First-principles data

[r2SCAN+rVV10] monoclinic Fe4Al13: lattice constant a = 15.317 Å, lattice parameter b = 7.976 Å, c = 12.301 Å, unit cell parameter beta = 107.77 deg; vs experiment: a = 15.495, b = 8.084, c = 12.491 Å (monoclinic, powder XRD, on the paper's own axes)
[vdW-DF2] half-Heusler LuPtBi: lattice constant a = 6.882 Å; vs experiment: a = 6.578 Å (single crystal, X-ray diffraction)
[BEEF-vdW] CsH2PO4 in P21/m: enthalpy of formation = -1.8 eV/atom; vs experiment: formation enthalpy -374 kcal/mol (298 K)
[RPA] rhombohedral ReCl3 in R-3m, at the r2SCAN+rVV10 geometry: enthalpy of formation = -0.7 eV/atom; vs experiment: formation enthalpy -263.8 kJ/mol, or -0.6835 eV/atom (298 K)